Computed values

| Formula | Symmetry | Case | Theory | Remark | Result | expt. |
|---|---|---|---|---|---|---|
| tetragonal Mg₂HgSeTe₂ | I4̄m2 | - | WC | - | formation energy -0.71 eV/atom | - |
| tetragonal Ba₂ZrTiO₆ | P4/mmm | uniaxial [001] strain of -1% | r²SCAN | - | energy relative to the unstrained cell 1.290 meV/atom; uniaxial stress, positive in tension -2.809 GPa | - |
| tetragonal SnWS₅ | I4mm | - | PET-MAD-S 1.6 (machine-learned potential) | - | lowest optical phonon at the zone centre (negative if imaginary) 11.98 cm⁻¹ | - |
| BiSbSeTe₂ | - | nanosheet | GGA-PBEsol | - | electron affinity 4.63 eV | - |
| tetragonal Mn₆AuGaC₂ | P4/mmm | - | optB88-vdW | - | density of states at the Fermi level 0.720 states/eV per atom; spin polarisation near the Fermi level -42.77 %; largest spin moment on one atom 2.938 μB | - |
| orthorhombic TiVO₄ | Pmn2₁ | - | revTPSS | - | net magnetic moment 0.17 μB/atom | - |
| cubic LiGa | Fd3̄m | - | r²SCAN | doubtful | density of states within about 0.2 eV of the Fermi level 0.070 states/eV per atom | - |
| Ge2BiSbTeSe4 | Cm | -1.2% biaxial strain in the (100) plane | GGA-PBE | - | lattice constant a 13.32 Å; lattice constant b 5.783 Å; lattice constant c 9.285 Å; density 5.855 g/cm³; mean distance to the nearest neighbour 2.664 Å; shortest distance from Ge to its first shell of neighbours 2.553 Å | - |
| monoclinic NbW₃S₈ | Cm | uniaxial [010] strain of -2% | GFN1-xTB (tight binding) | - | calculated band gap 0.00 eV | - |
| orthorhombic AgCuAs₂S₂ | Pmn2₁ | -1% (010) biaxial strain | GGA-PBE | - | longest distance from Cu to its first shell of neighbours 2.442 Å; strain normal to the (010) plane 0.834 % | - |
| TiSn₂S₃Se₃ | - | nanosheet, uniaxially strained by +1% along a shortest lattice vector | HSE | - | calculated smallest direct gap 1.328 eV | - |
| Cd | Im-3m | - | GGA-PBEsol | - | volume 21.4 Å³/atom | Cd (P63/mmc): volume = 21.59 Å³/atom (diffraction) |
| tetragonal CdMg₄O₅ | I4̄m2 | -1.6% (001) biaxial strain | B3LYP | - | calculated band gap 3.75 eV | - |
| zinc-blende ZnSe | F4̄3m | - | GW (G₀W₀@PBE) | - | calculated smallest direct gap 1.849 eV | band gap = 2.7 eV (p-type) |
| tetragonal Pb₂ScTaO₆ | P4/mmm | at a pressure of 2 GPa | GGA-PBE | - | volume 13.6 Å³/atom | - |
| tetragonal Mn₃Ag₂Al₅ | P4/mmm | - | GGA-PBEsol | - | volume 14.1 Å³/atom | - |
| monoclinic In₄NPAs₂ | Pm | uniaxial [010] strain of +2.4% | GFN1-xTB (tight binding) | - | energy relative to the unstrained cell 2.588 meV/atom; uniaxial stress, positive in tension 1.372 GPa | - |
| cubic WO₃ | - | - | GW (G₀W₀@PBE) | - | calculated smallest direct gap 2.228 eV | WO3 (P21/c): smallest direct gap = 3.5 eV (direct optical gap, photoelectrochemical) |
| GaInPSb | Pmm2 | +1% biaxial strain in the (001) plane | GGA-PBE | - | longest distance from Ga to its first shell of neighbours 2.667 Å; strain normal to the (001) plane -0.922 % | - |
| trigonal NaV₆Au₂O₁₂ | P3̄ | - | r²SCAN | - | net magnetic moment 0.43 μB/atom | - |
| trigonal MgPb₂S₂Se | P3m1 | - | GGA-PBEsol | - | hole mass (harmonic mean over directions) 0.665 m_e | - |
| ScBN2 | P3m1 | - | LAK | - | mean electron effective mass 0.27 m_e | - |
| orthorhombic HfZrN₂ | Pmmn | (001)-plane biaxial strain: +2%, cell clamped out of plane | r²SCAN | - | density of states within about 0.2 eV of the Fermi level 0.274 states/eV per atom; mean in-plane stress, positive in tension 12.13 GPa | - |
| orthorhombic Pt₃HgO₆ | Cmmm | - | GGA-PBEsol | - | volume 11.9 Å³/atom | - |
| monoclinic Li₄MgZnSiGeO₈ | Pm | - | GGA-PBEsol | - | volume 10.4 Å³/atom | - |
| tetragonal NaTlI₂ | P4/mmm | - | HSE06@PBE | - | calculated smallest direct gap 3.169 eV | - |
| kappa-carbide Fe₃AlC | - | - | GGA-PBEsol | doubtful | volume 10.1 Å³/atom | - |
| tetragonal Th₂SbO₂I | P4mm | fixed Th₂AsO₂I cell | MACE-MPA-0 (machine-learned potential) | - | elastic constant C44 81.98 GPa; Poisson's ratio (Hill average) 0.277; longitudinal speed of sound in a polycrystal 4.557 km/s; transverse speed of sound in a polycrystal 2.532 km/s; elastic Debye temperature 303.9 K | - |
| hexagonal TaC | P6₃/mmc | - | r²SCAN | - | volume 13.0 Å³/atom | TaC (Fm-3m): volume = 11.04 Å³/atom (diffraction) |
| NiO | - | nanosheet, fixed SnO cell | HSE | - | largest spin moment on one atom 0.000 μB | - |
| cubic CaZrO₃ | Pm3̄m | - | r²SCAN | doubtful | hole mass (harmonic mean over directions) 1.311 m_e | - |
| hexagonal NbInS₂ | P6̄m2 | - | GGA-PBEsol | doubtful | mean Fermi velocity 4.461 10⁵ m/s | - |